## Ba3InSi [C2/m]
r2SCAN results
remark: metallic, and in good metals electrons carry most of the heat
Pugh's ratio B/G: 1.75
compressional wave velocity: 2.56 km/s
transverse speed of sound: 1.46 km/s
mean sound speed: 1.62 km/s
Debye temperature (ΘD): 140 K
minimal lattice thermal conductivity (k_min): 0.26 W/m-K

## Mg2Ga2Se3S2 [P-3m1]
HSE06 results
calculated lowest direct bandgap: 1.59 eV
calculated band-gap energy (incl. SOC): 1.46 eV
calculated minimum direct band gap with spin-orbit coupling: 1.46 eV

## BaC2O4 [P-1]
r2SCAN results
mean atomic volume: 14.3 Å^3/atom

## Ba2CaGaTe5 [Cmc2_1]
r²SCAN+rVV10 results
mean atoms-in-molecules (AIM) basin volume for Ba: 28.1 Å3
mean atoms-in-molecules (AIM) basin volume for Ca: 14.8 Å3
mean atoms-in-molecules (AIM) basin volume for Ga: 18.3 Å3
mean atoms-in-molecules (AIM) basin volume for Te: 45.9 Å3

## CsScUS5 [Cmcm]
r²SCAN+rVV10 results
bulk elastic modulus: 39 GPa

## Ac4B4Br5 [C2/m]
r²SCAN+rVV10 results
mean atoms-in-molecules (AIM) basin volume for Ac: 26.4 Å3
mean atoms-in-molecules (AIM) basin volume for B: 13.6 Å3
mean atoms-in-molecules (AIM) basin volume for Br: 34.9 Å3

## Sr4TlSb3O [I4/mcm]
r²SCAN+rVV10 results
Drude plasma frequency: 1.53 eV
Fermi-surface rms average of vF: 3.94 ×10⁵ m/s
resistivity–mean free path product (ρλ): 99.6 ×10⁻¹⁶ Ω m²
lowest Drude plasma frequency: 0.92 eV
largest intraband plasma frequency: 1.76 eV
ρλ product along the best axis: 76.1 ×10⁻¹⁶ Ω m²

## YbCuGa3 [C2/m]
r2SCAN results
mean atomic volume: 17.8 Å^3/atom
experiment: volume = 18.91 Å³/atom (296 K, diffraction)

## ordered PaTe0.5S0.5 [R-3m]
r2SCAN results
calculated energy gap: 0.00 eV

## Mn3TiO8 [R-3m]
r²SCAN+U+rVV10 results
electric field gradient Vzz at Mn: 2.52 ×10²¹ V/m²
electric field gradient asymmetry η at the manganese nucleus: 0.19
magnitude of the Mn quadrupole coupling constant: 20.1 MHz
highest nuclear quadrupole resonance frequency of manganese: 6.00 MHz
electric field gradient Vzz at Ti: 5.87 ×10²¹ V/m²
electric field gradient asymmetry η at the titanium nucleus: 0.00

## MnTeO4 [P2/c]
r²SCAN+U results
dE_g/dP: -13.8 meV/GPa
calculated derivative of the band gap with respect to ln V: 1.87 eV
calculated rate of change of the minimum vertical gap with the natural logarithm of volume: 1.33 eV
d ln M/d ln V: 0.10
K: 136 GPa

## C6H2Cl3OTl [C2/c]
r²SCAN+rVV10 shifted to the HSE06 gap results
n (E ∥ b, λ = 589 nm): 1.84
refractive index n for 589 nm light polarised almost normal to the a–b plane: 2.10
principal refractive index at 589 nm (9° from a): 2.21